First-principles data

Formula & Space group & Case & Functional & Remark & Result & measured \\
\hline
tetragonal KAg$_2$TaS$_4$ & I-42m & - & LDA & doubtful & hole effective mass m$_h$* harmonically averaged over directions 1.060 m₀ & - \\
rhombohedral Na$_2$Pb$_6$BiSbO$_{12}$ & R-3 & - & PBE & - & hole effective mass m$_h$* harmonically averaged over directions 1.151 m₀ & - \\
monoclinic Al$_3$B$_5$N$_8$ & Cm & -1% [100] uniaxial strain & optB88-vdW & - & hole effective mass m$_h$* harmonically averaged over directions 0.748 m₀ & - \\
rhombohedral BiAlO$_3$ & R3c & ε$_{biax}$ = -1.5% in the (0001) plane & r²SCAN+D4 & - & hole effective mass m$_h$* harmonically averaged over directions 1.668 m₀; total energy per atom referenced to zero strain 7.319 meV/atom; average in-plane stress (σ$_{xx}$ + σ$_{yy}$)/2 (tensile > 0) -6.942 GPa & - \\
hexagonal ordered W$_{0.25}$Mo$_{0.75}$Se$_2$ & P-6m2 & - & LDA & - & hole effective mass m$_h$* harmonically averaged over directions 1.023 m₀ & - \\
Si & I-43m & at 0.5 GPa & GLLB-SC & - & hole effective mass m$_h$* harmonically averaged over directions 0.438 m₀ & Si (diamond, Fd-3m) at ambient pressure: hole mass 0.5 m_e (298 K) \\
tetragonal CdSn$_3$O$_4$ & P4mm & - & optB88-vdW & - & hole effective mass m$_h$* harmonically averaged over directions 1.096 m₀ & - \\
ZrTiO4 & Cmmm & -0.5% biaxial strain in the (001) plane & PBEsol & - & hole effective mass m$_h$* harmonically averaged over directions 1.924 m₀; total energy per atom referenced to zero strain 0.771 meV/atom; average in-plane stress (σ$_{xx}$ + σ$_{yy}$)/2 (tensile > 0) -1.812 GPa & - \\
Zn4SnSiO8 & F-43m & +2.4% shear strain between [110] and [001] & PBEsol & doubtful & hole effective mass m$_h$* harmonically averaged over directions 2.311 m₀ & - \\
tetragonal ordered Sn$_{0.1}$Si$_{0.4}$Ge$_{0.5}$ & I-4 & +1% [001] uniaxial strain & r2SCAN & - & hole effective mass m$_h$* harmonically averaged over directions 0.142 m₀; total energy per atom referenced to zero strain 0.719 meV/atom; σ$_{uniaxial}$ (tensile > 0) 1.105 GPa & - \\
cuprite (cuprous oxide) & - & - & PBE+U & - & hole effective mass m$_h$* harmonically averaged over directions 0.667 m₀; G$_H$ 7.82 GPa; modulus of elasticity (Hill average) 22.84 GPa; C$_{11}$ 104.9 GPa; C$_{12}$ 92.89 GPa & hole mass 0.58 m_e (cyclotron resonance), shear modulus 10.35 GPa (Cu2O type, Hill average from single-crystal elastic constants, ultrasonic pulse), Young's modulus 30.12 GPa, C11 121 GPa (cuprite, simple cubic, quoted earlier experiment), C12 105 GPa (cuprite, simple cubic, quoted earlier experiment) \\
monoclinic Hg$_4$SbB$_3$O$_{10}$ & Cm & - & PBE & doubtful & hole effective mass m$_h$* harmonically averaged over directions 2.539 m₀ & - \\
orthorhombic silica & Pna2$_1$ & +2.4% [001] uniaxial strain & PBE+D3(BJ) & - & hole effective mass m$_h$* harmonically averaged over directions 3.140 m₀; total energy per atom referenced to zero strain 1.373 meV/atom; σ$_{uniaxial}$ (tensile > 0) 1.579 GPa & - \\
orthorhombic GaAl$_2$BN$_4$ & Fmm2 & - & PBEsol & doubtful & hole effective mass m$_h$* harmonically averaged over directions 0.561 m₀ & - \\
orthorhombic KY$_2$CuS$_4$ & Cmcm & ε$_{biax}$ = +0.5% in the (001) plane & PBE & doubtful: the differences between the cells may be largely numerical noise or rounding & hole effective mass m$_h$* harmonically averaged over directions 0.651 m₀ & - \\
Pb2ZrTiO6 & I4mm & - & PBEsol & - & hole effective mass m$_h$* harmonically averaged over directions 0.500 m₀ & - \\